{"compound": "CuGeB6", "space_group": "Cmce", "method": "DFT (r2SCAN)", "calculated density [g cm⁻³]": 4.54, "decomposition energy (negative if stable) [meV/atom]": 87, "crystal binding energy relative to isolated atoms [eV atom⁻¹]": 5.51}
{"compound": "(001) PdCu₄₇Ge₆ surface", "space_group": "P1, No. 1", "method": "RPBE", "E_ads(H) from RPBE [eV]": 0.39, "E_ads of CO (RPBE) [eV]": -0.45, "E_ads(H) − E_ads(CO) (RPBE) [eV]": 0.84}
{"compound": "CaNi₂O₃(O₂)", "space_group": "Pmmn, No. 59", "method": "r2SCAN+U", "rigidity modulus [GPa]": 39, "Young's modulus E [GPa]": 104}
{"compound": "layered perovskite lanthanum dititanate", "space_group": "P2₁, No. 4", "method": "r2SCAN+U", "formation energy per atom [eV atom⁻¹]": -3.66}
{"compound": "LiZr₂TaC₂S₂", "space_group": "P6₃mc, No. 186", "method": "DFT (r2SCAN)", "calculated Eg [eV]": 0.00}
{"compound": "(101̄7) Mg₂Ni₃Cu surface", "space_group": "R3̄m, No. 166", "system": "nonmagnetic calculation", "method": "DFT (r2SCAN)", "E_vac − EF [eV]": 3.94}
{"compound": "TlIn(BO₃)₂", "space_group": "R3̄, No. 148", "method": "DFT (r2SCAN)", "magnetic moment per atom [μB per atom]": 0.00}
{"compound": "rubidium hexafluorohafnate", "space_group": "P3̄m1, No. 164", "method": "DFT (r2SCAN)", "mean atomic volume [Å³/atom]": 17.1, "expt.": "volume 17.43 Å³/atom (diffraction)"}
{"compound": "WRe", "space_group": "Amm2, No. 38", "method": "DFT (r2SCAN)", "calculated density [g cm⁻³]": 19.85, "decomposition energy (negative if stable) [meV/atom]": 50, "crystal binding energy relative to isolated atoms [eV atom⁻¹]": 7.72, "DOS(EF) [per eV per atom]": 0.71}
{"compound": "CaCu₂O₃", "space_group": "Pmmn, No. 59", "system": "ion: O, by: vacancy, directions: 1", "method": "a search for hops corrected in HSE06 (with a learned potential, which alone relaxed some or all structures)", "activation energy for oxygen migration by the vacancy mechanism along the most favourable path, calculated with HSE06 [eV]": 0.87}
{"compound": "Zr₃Ga", "space_group": "Pmma, No. 51", "method": "DFT (r2SCAN)", "bulk modulus B0 [GPa]": 102}
{"compound": "B2 RhAl", "space_group": "Pm-3m", "system": "(110) surface", "method": "DFT (r2SCAN)", "surface energy γ [J m-2]": 1.98}